Computed values

In6AlP3Sb4 (R3m, no. 160) / GGA-PBE / formation energy: -0.1 eV per atom
Ni3Pd (P-6m2, no. 187) / GGA-PBE / density of states within about 0.2 eV of the Fermi level: 2.129 states/eV per atom / mean Fermi velocity: 1.859 10⁵ m/s / spin polarisation near the Fermi level: -81.62 % / largest spin moment on one atom: 0.733 μB / Drude plasma energy (mean over directions): 5.854 eV / Drude plasma energy (in the basal plane): 5.958 eV
VGe2Sb (P3m1, no. 156), at a pressure of 6 GPa / r2SCAN+D3(BJ) / volume: 20 Å³ per atom
Li2AuSn (F-43m) / PET-MAD-S 1.6 (machine-learned potential) / volume: 17 Å³ per atom [experiment: volume 16.68 Å³/atom (diffraction)]
Ru2PtIrSi4 (Pm, no. 6) / GGA-PBEsol / density of states within about 0.2 eV of the Fermi level: 0.249 states/eV per atom
AgInAu2Sn (P3m1), -2.4% biaxial strain in the (10-10) plane / GGA-PBE / density of states within about 0.2 eV of the Fermi level: 0.354 states/eV per atom / mean in-plane stress, positive in tension: -0.280 GPa
ZrSiO4 (I41/amd, no. 141), under biaxial strain of +3% in the (100) plane, other dimensions fixed / GGA-PBE / hole mass (harmonic mean over directions): 2.547 m_e / energy relative to the unstrained cell: 31.16 meV/atom / mean in-plane stress, positive in tension: 13.91 GPa
Ga3P2Bi (I-4m2) / HSE / calculated smallest direct gap: 0.220 eV